First-principles data

HSE06@PBE run on In2SeS in Cm, sheet, 2 layers finished: IP = 6.28 eV
DFT-HSE06 run on TiPBr, ultrathin sheet (remark: doubtful) finished: IP = 6.10 eV
PBE+D4 run on beta-GaS in P63/mmc, sheet, 3 layers finished: IP = 5.80 eV [experimental value: GaS (P63/mmc): ionisation energy 6.5 eV]
HSEsol run on (100) orthorhombic La4N2Se3 surface in Pnnm, No. 58, film thickness 10.8 Å finished: IP = 4.91 eV
RPBE run on orthorhombic zirconium titanate (ZrTiO4) in Pmc2_1, No. 26, (110) face, film thickness 3.6 Å finished: IP = 7.12 eV
WC run on (110) chalcopyrite BeSiAs2 surface, film thickness 7.5 Å finished: IP = 5.25 eV
HSE06@PBE run on trigonal Ga2TeSe in P3m1, No. 156, ultrathin sheet, 1 layer thick (remark: doubtful) finished: IP = 5.42 eV
PBE+D3 run on (010) monoclinic Ge7C surface in Cm, No. 8, film thickness 3.8 Å finished: IP = 5.00 eV
HSE06+D3(BJ) run on (110) orthorhombic LaSO surface in Cmce, No. 64, film thickness 8.0 Å finished: IP = 4.31 eV
DFT-PBEsol run on In2O3, (0001) film, about 10 Å thick, with Ga for the outermost In finished: IP = 7.10 eV
DFT (LDA) run on monoclinic In3Se2S in Cm, No. 8, ultrathin sheet, 2L (remark: doubtful) finished: IP = 5.67 eV
DFT (LDA) run on wurtzite CdTe in P63mc, (10-10) surface, 4.0 Å film finished: IP = 5.65 eV [experimental value: CdTe (F-43m): ionisation energy 5.8 eV]
DFT-PBE run on (11-20) rhombohedral HfSiC2 surface in R3m, No. 160, film thickness 8.3 Å finished: IP = 3.76 eV
DFT (LDA) run on (001) NaCl-type silver monochloride surface, film thickness 5.4 Å finished: IP = 5.97 eV [experimental value: AgCl (Fm-3m): ionisation energy 6 eV (photoemission threshold)]
DFT-PBEsol run on orthorhombic MgZnHgTe3 (magnesium zinc mercury telluride) in Imm2, No. 44, (100) face, film thickness 8.9 Å finished: IP = 5.25 eV
DFT-PBE run on HfZr2S6 in P-3m1, (11-20) surface, 9.4 Å film finished: IP = 5.17 eV
DFT-PBEsol run on rhombohedral MgCdZn3Se5 (magnesium cadmium zinc selenide) in R3m, No. 160, (11-20) face, film thickness 8.2 Å finished: IP = 5.86 eV
optB88-vdW run on rhombohedral ScGaN2 (scandium gallium nitride) in R-3m, No. 166, (10-10) face, film thickness 5.4 Å finished: IP = 3.86 eV
DFT-PBE run on Sn2PtS3Se3, sheet (remark: doubtful) finished: IP = 5.67 eV
DFT (LDA) run on rhombohedral Ag3AuS2 (silver gold sulfide) in R32, No. 155, (0001) face, film thickness 5.5 Å finished: IP = 5.49 eV
SCAN run on orthorhombic tin(II) oxide (SnO) in Pmn2_1, No. 31, ultrathin sheet, 2L finished: IP = 5.47 eV [experimental value: SnO (P4/nmm): ionisation energy 4.65 eV (film, p-type, measured in air, photoelectron spectroscopy in air)]
DFT-r2SCAN run on monoclinic BiSb5Te9 in Cm, No. 8, ultrathin sheet, 2L finished: IP = 4.90 eV
DFT-PBE run on rhombohedral Mg2CdZnO4 (magnesium cadmium zinc oxide) in R3m, No. 160, (11-20) face, film thickness 6.2 Å finished: IP = 5.23 eV
rev-vdW-DF2 run on epsilon-gallium monoselenide, ultrathin sheet, 4L finished: IP = 5.33 eV [experimental value: GaSe (P-6m2): ionisation energy 5.4 eV (ultraviolet photoemission in ultrahigh vacuum)]
revPBE run on (11-20) rhombohedral Pb2SSe surface in R-3m, No. 166, film thickness 8.5 Å finished: IP = 4.33 eV
DFT-PBE run on monoclinic NaMnF4 (sodium manganese fluoride) in P2_1/c, No. 14, (001) face, film thickness 5.6 Å finished: IP = 6.85 eV
PBE+D3(BJ) run on cubic KNaSe (potassium sodium selenide) in F-43m, No. 216, (110) face, film thickness 12.9 Å finished: IP = 3.62 eV
DFT-PBE run on orthorhombic Ga2AlAs3 (gallium aluminum arsenide) in Imm2, No. 44, (100) face, film thickness 4.1 Å finished: IP = 5.38 eV
PBE+D3(BJ) run on orthorhombic copper antimony disulphide (CuSbS2) in Pnma, No. 62, (100) face, film thickness 9.0 Å finished: IP = 5.05 eV [experimental value: CuSbS2 (Pnma): ionisation energy 4.98 eV (surface cleaned in vacuo, no thermal treatment, Sb- and S-rich surface, XPS)]
DFT-PBEsol run on monoclinic germanium monophosphide (GeP) in C2/m, No. 12, ultrathin sheet, 1 layer thick finished: IP = 5.60 eV
r²SCAN+D3(BJ)-ATM run on Li2MgZrO4 in I-4m2, (100) surface, 6.3 Å film finished: IP = 5.31 eV
DFT (LDA) run on monoclinic hafnium titanate (HfTiO4) in Pc, No. 7, (010) face, film thickness 9.8 Å finished: IP = 8.01 eV